Computed values

formula  space group  lab value  functional  remark  result
ZnIn2SeS2  P3m1  -  HSE06  -  theoretical least direct gap 0.80 eV
sodium niobium sulfide (NaNbS$_3$)  #33  -  r2SCAN+rVV10  -  theoretical least direct gap 0.97 eV
monoclinic Nb2BiSmO8  C2  -  HSE06  4f levels left out  theoretical least direct gap 4.34 eV
TlCuO  I-4m2  -  HSE06  -  theoretical least direct gap 1.69 eV
CrAsS  #31  -  r2SCAN+rVV10  -  theoretical least direct gap 0.54 eV
antiperovskite Ca$_3$SnO  -  -  HSE06  -  theoretical least direct gap 0.38 eV; density 3.76 g/cm³; energy above competing phases -50 meV/atom
lithium strontium cobalt hydride (LiSr$_2$CoH$_6$)  #225  -  HSE06  -  theoretical least direct gap 2.17 eV
lithium silver bismuth selenide (Li$_2$AgBiSe$_3$)  #9  -  HSE06  -  theoretical least direct gap 2.71 eV
defect chalcopyrite HgIn$_2$Te$_4$  -  band gap = 0.86 eV  HSE06  -  theoretical least direct gap 1.30 eV
ScHS  #187  -  HSE06  -  theoretical least direct gap 1.70 eV
potassium rhenium oxide (K$_5$ReO$_6$)  #12  -  r2SCAN  -  theoretical least direct gap 2.85 eV
trigonal NaCoC2O6  P-3  -  HSE06  -  theoretical least direct gap 4.20 eV
stannite CuZn$_2$InSe$_4$  -  -  r2SCAN+rVV10  -  theoretical least direct gap 0.72 eV
Pb$_3$Te$_2$I$_2$  #12  -  HSE06  -  theoretical least direct gap 1.70 eV
RbHTe  R3m  -  HSE06  -  theoretical least direct gap 3.39 eV
rubidium silver gold bromide (Rb$_2$AgAuBr$_6$)  #12  -  HSE06  -  theoretical least direct gap 0.92 eV
Ba2ZnWO6  Fm-3m  -  r2SCAN  -  theoretical least direct gap 3.54 eV
Y$_2$CBr$_2$  #164  -  HSE06  -  theoretical least direct gap 1.64 eV
ordered TlSbTe$_{0.5}$Se$_{1.5}$  #8  -  HSE06  -  theoretical least direct gap 0.34 eV
antimony oxysulfide  #11  -  r2SCAN+D4  -  theoretical least direct gap 0.74 eV
Na2ZnGeS4  I-4  -  HSE06  -  theoretical least direct gap 3.65 eV
sodium thallium fluoride (Na$_3$TlF$_6$)  #14  -  r2SCAN  -  theoretical least direct gap 4.26 eV
ordered PbHf$_{0.5}$Ti$_{0.5}$O$_3$  #107  -  HSE06  -  theoretical least direct gap 3.87 eV
antimony(III) oxyfluoride  #39  -  HSE06  -  theoretical least direct gap 4.66 eV